Computed values

r²SCAN run on isoferroplatinum (FePt3), at 5 GPa (remark: not the ground state) finished: average volume per atom = 14 Å³/atom [expt.: FePt3 (Pm-3m) at ambient pressure: volume = 14.42 Å³/atom (diffraction)]
HSE run on ordered Cs1.5K1.5Sb in R-3m, no. 166 finished: average volume per atom = 59 Å³/atom
GGA-PBEsol run on BiTeY2 in Fd-3m, no. 227 finished: average volume per atom = 29 Å³/atom
r²SCAN run on Cl6Fr2Hf in P-3m1, no. 164 finished: average volume per atom = 32 Å³/atom
HSE06+D3 run on CH5NSe2 in Pc, no. 7, at 4 GPa finished: average volume per atom = 12 Å³/atom
SevenNet-l3i5 (machine-learned potential) run on SSeSn in P4/mbm, no. 127 finished: average volume per atom = 25 Å³/atom
SCAN+rVV10 run on RuNi2Si4 in R-3m finished: average volume per atom = 13 Å³/atom
PET-OMat-S+D3(BJ) (machine-learned potential) run on CdO2Sn in Pmm2, no. 25, at 16 GPa finished: average volume per atom = 13 Å³/atom
GGA-PBEsol run on BaMnP2V in C2, no. 5 finished: average volume per atom = 19 Å³/atom
BEEF-vdW run on As2In3LiS2 in P-4m2, no. 115 finished: average volume per atom = 27 Å³/atom
Tersoff (force field) run on hexagonal-diamond Ge in P63/mmc, +3% biaxial strain in the (11-20) plane finished: average volume per atom = 24 Å³/atom [expt.: unstrained Ge (Fd-3m): volume = 22.64 Å³/atom (298 K, diffraction)]
GGA-PBEsol run on CdSn3Te4 in R-3m, no. 166 finished: average volume per atom = 30 Å³/atom
MACE-MPA-0 (machine-learned potential) run on Cu2GaNi3 in Cmmm, no. 65, +1% uniaxial strain along [001] finished: average volume per atom = 12 Å³/atom
PET-OMAD-S (machine-learned potential) run on RhCu4Al5 in C2/m finished: average volume per atom = 14 Å³/atom
GGA-PBEsol run on FeNi3Pt4 in I4/mmm, no. 139 finished: average volume per atom = 13 Å³/atom
BEEF-vdW run on Bi2CoLa4 in P21/m, no. 11 finished: average volume per atom = 32 Å³/atom
r²SCAN run on ordered Sr0.5Ca0.5Y2O4 in F-43m, no. 216 finished: average volume per atom = 16 Å³/atom
SevenNet-l3i5 (machine-learned potential) run on RuSi in P21/c, no. 14 finished: average volume per atom = 13 Å³/atom
WC run on Pb3Se3SnTe in Amm2, no. 38, -3% biaxial strain in the (001) plane finished: average volume per atom = 29 Å³/atom
r²SCAN run on F8SnSr2 in C2/m, no. 12 finished: average volume per atom = 16 Å³/atom
r²SCAN run on AuBSe2 in I-42d, no. 122 finished: average volume per atom = 19 Å³/atom
GGA-PBEsol run on In2BiS4 in Imma, +3% uniaxial strain along [010] finished: average volume per atom = 25 Å³/atom
HSE run on Cd3BeS2Te2 in Pm, +1.5% biaxial strain in the (001) plane finished: average volume per atom = 27 Å³/atom
MACE-MPA-0 (machine-learned potential) run on CdO in P63mc, no. 186 finished: average volume per atom = 17 Å³/atom [expt.: CdO (Fm-3m): volume = 12.94 Å³/atom (diffraction)]